DFT results

| Formula | Space group | System | Method | Remark | Computed band gap [eV] | lab value |
|---|---|---|---|---|---|---|
| trigonal ordered Rb0.5Li1.5O | #164 | - | PBE | - | 1.89 | - |
| guanajuatite (bismuth triselenide) | - | - | HSE03 | - | 1.39 | Bi2Se3 (tetradymite type, R-3m): band gap = 0.28 eV |
| monoclinic ordered Sn0.5GeSi1.5N4 | #5 | +1% (001) biaxial strain | PBEsol | - | 2.23 | - |
| orthorhombic YScAlN3 | #44 | -3% (010) biaxial strain | PBEsol | - | 0.33 | - |
| Sn3S2Se4 | - | sheet | HSE06 | - | 1.57 | - |
| wurtzite lithium fluoride | - | P = 6 GPa | HSE06@PBE | - | 10.32 | LiF (Fm-3m) at ambient pressure: band gap = 13.6 eV (direct, at zone centre) |
| trigonal ordered CuIn0.5Al0.5O2 | #164 | - | GW (G0W0@PBEsol) | - | 1.65 | - |
| Ga4TeSeS2 | - | sheet | PBE | - | 1.43 | - |
| cubic lead difluoride (PbF2) | #225 | shear strain of +4.5% between the [110] and [001] directions | HSE06@PBE | - | 5.72 | unstrained PbF2 (cubic, Fm-3m): band gap = 5.0 eV |
| tetragonal SrPbHf2O6 | #125 | - | HSE06@PBE | - | 4.48 | - |
| tetragonal Ba2BiTaO6 | #87 | uniaxial [001] strain of +1.2% | HSE06@PBE | - | 3.84 | Ba2BiTaO6 (R-3): band gap = 3.2 eV (film, 40 nm, optical absorption) |
| monoclinic GeSiN2O | #8 | -1.5% (001) biaxial strain | HSE06@PBE | - | 5.13 | - |
| orthorhombic ordered Ge0.375Si0.625 | #38 | - | PBE0 | - | 1.67 | - |
| cubic perovskite barium titanium oxide | - | +0.8% (001) biaxial strain | r2SCANh | - | 2.91 | unstrained BaTiO3 (Pm-3m): band gap = 3.41 eV (thermal gap from high-temperature equilibrium conductivity (above 600 C), conductivity minimum vs PO2) |
| hexagonal ScZn2Te3Cl | #187 | - | optB88-vdW | doubtful: the gap is so narrow that the bands may be crossed or inverted | 0.11 | - |
| trigonal ScYAl2O6 | #164 | -1% (0001) biaxial strain | GLLB-SC | - | 7.19 | - |
| cubic ordered Ba0.5Sr0.5TiO3 | #225 | +1.6% [001] uniaxial strain, lateral dimensions fixed | PBE | - | 1.73 | Ba0.5Sr0.5TiO3 (alloy, Pm-3m): optical gap = 3.2 eV (film, spin-coated at 8000 rpm on Si, annealed at 850 C, Tauc plot from reflectance) |
| MnMoPAs | P3m1 | - | r2SCAN+rVV10 | not the ground state | 0.00 | - |
| rhombohedral ordered Na0.5Li0.5TaO3 | #155 | - | HSE06@PBE | - | 4.88 | - |
| orthorhombic YSc2N3 | #71 | - | PBE0 | - | 1.65 | - |
| tetragonal Pb2ZrSnO6 | #123 | P = 15 GPa | PBEsol | - | 2.32 | - |
| LiNbO2 | P63/mmc | at 1.5 GPa | HSE06@PBE | - | 2.42 | - |
| monoclinic ordered In0.5Ga0.25Al0.25N | #4 | shear strain of +1.5% between the [100] and [010] directions | PBEsol | - | 0.78 | - |
| Ca2TiVO6 | P4/mmm | at 6 GPa | HSE06 | - | 0.00 | - |